Simulation summary

| formula | space group | theory | volume per atom [Å³/atom] | observed |
|---|---|---|---|---|
| YBiTe | P4/nmm, no. 129 | DFT-r2SCAN | 30.0 | - |
| TlAuS₂ | Cmcm, no. 63 | DFT-HSE06 | 30.9 | - |
| high-temperature barium germanate | - | DFT-HSE06 | 17.2 | - |
| CuMg₂GaSe₄ | I4̄2m, no. 121 | DFT-r2SCAN | 24.0 | - |
| CoNi₂ | P3̄m1, no. 164 | DFT-r2SCAN | 10.6 | - |
| K₂LiGdH₆ | Fm3̄m, no. 225 | r2SCAN+rVV10 | 15.6 | - |
| ZnAlON | Pmn2₁, no. 31 | DFT-r2SCAN | 11.4 | - |
| La₄V₃SiO₁₆ | C2, no. 5 | r2SCAN+U | 15.0 | - |
| NaCuMgTe₂ | P3m1, no. 156 | DFT-r2SCAN | 27.2 | - |
| W₂MoGeSi₅ | Cmmm, no. 65 | DFT-r2SCAN | 13.7 | - |
| Na3Sr2NbO6 | Fddd | DFT-r2SCAN | 14.1 | - |
| Ag₃Mg₆ZnAl₂Te₁₂ | I4̄2m, no. 121 | DFT-r2SCAN | 32.2 | - |
| ScFe4Zn | P63mc | DFT-r2SCAN | 13.8 | - |
| CuPt₂O₃ | Cccm, no. 66 | DFT-r2SCAN | 12.1 | - |
| Ge2SiN4 | R-3 | DFT-r2SCAN | 11.6 | - |
| ordered MoTe₁.₅Se₀.₅ | Pm, no. 6 | r2SCAN+rVV10 | 25.2 | - |
| PrOI | P4/nmm | DFT-r2SCAN | 27.1 | volume 25.49 Å³/atom (diffraction) |
| Ac3InN | Pm-3m | DFT-r2SCAN | 30.8 | - |
| Zn₅Re₂N₈ | P4̄, no. 81 | DFT-r2SCAN | 12.8 | - |
| TiPt₅Si | P4/mmm, no. 123 | DFT-PBEsol | 15.0 | - |
| bismuth oxide | C2, no. 5 | DFT-r2SCAN | 18.2 | Bi2O3 (P-421c): volume 16.91 Å³/atom (diffraction) |
| CuAuO₂ | R3̄m, no. 166 | DFT-r2SCAN | 11.7 | - |
| Sr₃LuInO₆ | R3̄c, no. 167 | DFT-r2SCAN | 15.0 | - |
| Sr₄As₂S | I4̄2d, no. 122 | DFT-r2SCAN | 29.3 | - |